rhombohedral BN, at 3 GPa
functional: DD-r2SCANH
computed lowest direct bandgap: 7.172 eV
experimental value: BN (hexagonal (layered), P63/mmc): smallest direct gap 6.42 eV (film, 300 K, photocurrent excitation spectroscopy)